Simulation summary

1. TaNb11Si11B (No. 1): DFT (r2SCAN) volume 15 Å^3/atom
2. RbMgAs (No. 129), Mg-site Li (LiMg): the study of a defect (r²SCAN, against HSE06's band edges, with one trapped carrier's self-interaction removed) formation energy of the defect with the Fermi level at mid-gap, under growth conditions that favour it 0.07 eV
3. SrCa2SiO5 (I4/mcm): DFT (r2SCAN) calculated density 4.01 g cm⁻³, decomposition energy (negative if stable) 25 meV atom⁻¹, crystal binding energy relative to isolated atoms 6.03 eV per atom
4. chalcopyrite magnesium silicon phosphide: DFT (r2SCAN) volume 21 Å^3/atom [experiment: volume 20.65 Å³/atom (diffraction)]